[r2SCAN+U] MgNi3CoO8 (P-1): density = 4.89 g/cm³
[r2SCAN] (211)-oriented TiCoB4 surface (Pbam), NSP calculation: surface energy = 2.06 J/m2
[r2SCAN+rVV10] ReSeS (P-1), temperature: 300: lattice thermal conductivity along c at 300 K by the Boltzmann equation in r2SCAN = 5.43 W/(m K)
[Boltzmann equation in r2SCAN] ordered KAs0.5P0.5 (P212121), temperature: 300: mean lattice thermal conductivity at 300 K by the Boltzmann equation in r2SCAN = 0.95 W/(m K), lattice thermal conductivity in its worst direction at 300 K by the Boltzmann equation in r2SCAN = 0.75 W/(m K), ratio of the best direction's lattice thermal conductivity to the worst's at 300 K by the Boltzmann equation in r2SCAN = 1.76, mean width of the phonons, as a share of their frequency, at 300 K by the Boltzmann equation in r2SCAN = 3.15 %, share of the lattice thermal conductivity that is tunnelling between modes at 300 K by the Boltzmann equation in r2SCAN = 15.06 %
[r2SCAN] (100)-oriented ordered Hf0.5Zr0.5N surface (I41/amd): surface energy = 1.60 J/m2
[r2SCAN+rVV10] (010)-oriented KMg2BiSe surface (Cmcm): surface energy = 0.30 J/m2
[r2SCAN+rVV10] InBi (P4/nmm): density = 8.81 g/cm³, cohesive energy = 2.62 eV/atom, states at Fermi level = 0.233 per eV per atom
[HSE06+D3] Bi2SnS4 (R-3m): calculated least direct gap = 0.96 eV, density = 6.45 g/cm³, energy above competing phases = 61 meV/atom
[a fit to the RPA's screening (on r2SCAN's bands)] KTeOF3 (P21): inverse range of the screening = 1.32 Å⁻¹
[HSE06] CaLa2Al2O7 (I4/mmm): magnetic moment = 0.00 μB/atom
[Boltzmann equation in r2SCAN, with Cu's mass set to 107.9] 2H-CuAlO2, temperature: 300, grain: 20, mass of: Cu, mass: 107.9: share of the lattice thermal conductivity that is tunnelling between modes at 300 K by the Boltzmann equation in r2SCAN, with one element's mass changed = 0.34 %, share of the heat-carrying phonons' scattering that is by four-phonon collisions at 300 K by the Boltzmann equation in r2SCAN, with one element's mass changed = 7.3 %, free path beyond which half of the heat is carried at 300 K by the Boltzmann equation in r2SCAN, with one element's mass changed = 99.9 nm, lattice thermal conductivity along a at 300 K by the Boltzmann equation in r2SCAN, with one element's mass changed = 55.04 W/(m K), lattice thermal conductivity along b at 300 K by the Boltzmann equation in r2SCAN, with one element's mass changed = 55.04 W/(m K), lattice thermal conductivity along c at 300 K by the Boltzmann equation in r2SCAN, with one element's mass changed = 72.66 W/(m K)
[HSE06] La3BiO7 (Cmcm): calculated band gap = 2.82 eV
[PBEsol] CaAu2Ga8 (I4/mmm), (114) surface: work function = 4.17 eV
[r2SCAN+U] CuAlSiO4 (R3): magnetic moment = 0.00 μB/atom
[r2SCAN+rVV10, from the optical spectrum] Li17Mg5Pd7Ge7Te4 (R3m): plasma energy of the free electrons = 3.61 eV
[anisotropic Eliashberg theory in r2SCAN] Ta3B2S3 (P3m1): superconducting temperature by anisotropic Eliashberg theory in r2SCAN = 0.2 K
[r2SCAN+rVV10] Pd2Pb5Te2 (R-3m): formation energy = -0.22 eV/atom
[r2SCAN] YMgPt2 (P4/mmm): formation energy = -1.07 eV/atom
[r2SCAN] MnCoSn (Pmmn), NSP calculation: density = 9.13 g/cm³, cohesive energy = 3.18 eV/atom, states at Fermi level = 1.118 per eV per atom [experiment: MnCoSn (Ni2In type, P63/mmc): density 9.17 g/cm³ (295 K, X-ray density, X-ray powder diffraction)]
[r2SCAN's bands fitted to HSE06's (with spin-orbit coupling)] As4S4 (C2/c), temperature: 600, bands: hse06, doping: 21: band gap of the bands used, in HSE06 with spin-orbit coupling, negative for an overlap = 2.37 eV
[r2SCAN+rVV10] Ge5P6Se5 (Pm): shear modulus = 12 GPa, Young's modulus = 32 GPa
[r2SCAN] WCoSn (F-43m): volume = 16.8 Å³/atom
[ensemble Monte Carlo (on r2SCAN's valleys corrected by HSE06, with an input set by hand)] LiMgIn3P4 (I222), bands: hse06, direction: fastest, kelvin: 300, field: 100, length: 50, alpha: 1.33, height: 0.53 (remark: with an input chosen by hand): mean velocity of electrons over their first 50 nm at 100 kV/cm = 3.53 10⁷ cm/s, electron mobility along the field by Monte Carlo = 1800 cm²/(V s)
[HSE06] GeNbCl8 (Cmmm): calculated band gap = 2.14 eV
[r2SCAN] HfAsTe (Immm): bulk modulus = 85 GPa
[r2SCAN] CaYC4 (I41/amd): least plasma energy over polarisations = 3.16 eV, ratio of the second-greatest to the greatest of the three principal plasma energies = 1, share of sunlight that a flat surface absorbs = 36 %, transmittance of daylight through a film 10 nm thick = 92 %, plasmonic quality −ε1/ε2 at 633 nm = 3.18, reflectance at 633 nm = 76 %
[r2SCAN] calcite-type ScBO3, temperature: 300: lattice thermal conductivity in its best direction at 300 K by the Boltzmann equation in r2SCAN = 18.35 W/(m K), mean lattice thermal conductivity with one isotope of each element at 300 K by the Boltzmann equation in r2SCAN = 18.14 W/(m K), share of the heat-carrying phonons' scattering that is by four-phonon collisions at 300 K by the Boltzmann equation in r2SCAN = 4.6 %, free path beyond which half of the heat is carried at 300 K by the Boltzmann equation in r2SCAN = 32.6 nm, lattice thermal conductivity along a at 300 K by the Boltzmann equation in r2SCAN = 18.35 W/(m K), lattice thermal conductivity along b at 300 K by the Boltzmann equation in r2SCAN = 18.35 W/(m K) [experiment: thermal conductivity 23 W/(m K) (along c, 300 K, absolute steady-state longitudinal heat flow)]
[r2SCAN] GeAs (Fm-3m): root-mean-square Fermi velocity = 16.04 10⁵ m/s, plasma frequency along a = 10.26 eV, plasma frequency along b = 10.26 eV, plasma frequency along c = 10.26 eV
[HSE06] Al6WO12 (R-3): calculated band gap = 4.18 eV
[r2SCAN+rVV10] Al5AsP4 (Cmc21): bulk modulus = 89 GPa
[r2SCAN+D4] (10-15)-oriented Pt6SbAsTe2 surface (P-6m2): surface energy = 0.92 J/m2
[r2SCAN] (211)-oriented Si15C16P surface (I-43m): surface energy = 3.53 J/m2